First-principles data

r²SCAN+rVV10 run on Ca5Se2I6 (C2/m, monoclinic) finished: calculated direct band gap = 3.071 eV
DFT-LDA run on tetragonal perovskite potassium manganese fluoride (I4/mcm, tetragonal) (remark: not the ground state) finished: maximum atom-resolved spin moment = 4.426 μ_B, magnetocrystalline anisotropy energy (positive for an easy axis) = -0.001 meV atom⁻¹, MCA energy density (+ easy axis, − easy plane) = -0.016 MJ/m³, orbital moment of the most magnetic element = 0.004 μ_B [observed: KMnF3 (Pnma): ordered moment = 4.8 μB (for Mn, 10 K, neutron powder diffraction)]
HSE run on Ba2SiTeSe3 (P2_1/m, monoclinic) finished: density ρ = 4.888 g/cm3, average nearest-neighbor distance = 2.593 Å, a = 7.145 Å, unit cell dimension b = 7.143 Å, cell length c = 9.329 Å, conventional-cell β = 107.8 °
HSE06+D3 run on WSSe (P3m1, trigonal), +1.5% biaxial strain parallel to (0001) finished: calculated direct band gap = 0.962 eV, hole effective mass (harmonic mean over directions) = 0.747 m₀, strain energy Es = 7.180 meV atom⁻¹, mean biaxial stress (tension positive) = 4.032 GPa [observed: WSSe (alloy, P63/mmc): optical gap = 1.77 eV (1 layer, micro-photoluminescence peak)]